Calculated properties

At the evGW@r2SCAN level, CsRb5Au2Br4 in C2/m ((001) in-plane biaxial strain of -1%) shows a calculated band gap of 6.02 eV.

According to HSE06, Hf5Pt3 in P-4m2 (in the Ti5Pt3 lattice) has a calculated band gap of 0.00 eV.

When GaAs0.6P0.4 (alloy, F-43m) is measured, the band gap is 1.91 eV (300 K). At the LDA level, Ga5P2As3 in I-4m2 shows a calculated band gap of 0.96 eV.

According to HSE06, VS in Cm (remark: doubtful: a missing or small moment may come from starting with too little spin, or none) has a calculated band gap of 0.00 eV.

At the HISS level, Pt2Co3 in R-3m shows a calculated band gap of 0.00 eV.

At the r2SCAN level, Ta3PtN in Pmmm (in the V3PtN lattice) shows a calculated band gap of 0.00 eV.

At the GW (G₀W₀@PBE) level, Mg3HgS4 in P-43m shows a calculated band gap of 3.21 eV.

As measured, MgSnO3 (phase not stated) has an optical gap of 3.38 eV (film, direct allowed, spray-deposited from 1:1 Mg:Sn solution, annealed at 500 C, Tauc plot). According to HSE06, MgSnO3 in P21/m has a calculated band gap of 4.15 eV.

At the HISS+SOC level, LiLuPtSn in F-43m shows a calculated band gap of 1.13 eV.

Experiment gives In0.25Ga0.75N (alloy, wurtzite, P63mc) a band gap of 2.71 eV (film, spectroscopic ellipsometry). At the HSE06 level, InGa3N4 in Amm2 shows a calculated band gap of 1.96 eV.

According to TPSSh, Hg2ZnSSe2 in Cm has a calculated band gap of 0.44 eV.

According to r2SCAN, ScPt2Pd in P4/mmm has a calculated band gap of 0.00 eV.

At the optPBE-vdW level, K2PtAs2 in Cmcm shows a calculated band gap of 0.15 eV.

Experimentally, LiNbO3 (R3c) has a band gap of 3.9 eV. According to DD-RSH-CAM, ferroelectric LiNbO3 in R3c has a calculated band gap of 6.09 eV.

At the PBE0-1/3 level, Ba2AlVO6 in Fm-3m (in the Sr2AlVO6 lattice) shows a calculated band gap of 4.17 eV.

At the optB88-vdW level, Rh2Ni3 in Immm shows a calculated band gap of 0.00 eV.